[PBEsol] monoclinic Sc₆SeS₄ (C2/m): bulk modulus = 94 GPa
[r2SCAN+rVV10] Cu2HgGeTeS3 (Cm): bulk modulus = 71 GPa
[r2SCAN] trigonal TaHf₂ (P-3m1): bulk modulus = 128 GPa
[r2SCAN] orthorhombic BeSiN₂ (Pna2₁): bulk modulus = 236 GPa
[r2SCAN] monoclinic In₄RaS₇ (Pc): bulk modulus = 25 GPa
[r2SCAN] monoclinic HgS (C2/c): bulk modulus = 17 GPa [experiment: HgS (P3221): bulk modulus = 19.4 GPa (powder, high-pressure X-ray diffraction to 20 GPa)]
[r2SCAN+U] hexagonal Fe₂BaO₄ (P6₃): bulk modulus = 70 GPa
[PBEsol] Y9HgTaMo5O32 (P2): bulk modulus = 120 GPa
[r2SCAN] tetragonal CrF₂ (P4₂/mnm): bulk modulus = 50 GPa
[r2SCAN+U] monoclinic CuNaO₂ (P2₁/c): bulk modulus = 76 GPa
[r2SCAN] cubic SnSc₃N (Pm-3m): bulk modulus = 116 GPa
[r2SCAN+rVV10] LaTe2S (I41/amd): bulk modulus = 47 GPa
[r2SCAN] monoclinic ZrHf₂O (Cc): bulk modulus = 152 GPa
[r2SCAN+rVV10] rhombohedral PbLi₄Te₃ (R-3m): bulk modulus = 32 GPa
[r2SCAN] orthorhombic AuCu₂ (Cmmm): bulk modulus = 159 GPa
[r2SCAN] tetragonal Hf₄CN₃ (P4/mmm): bulk modulus = 272 GPa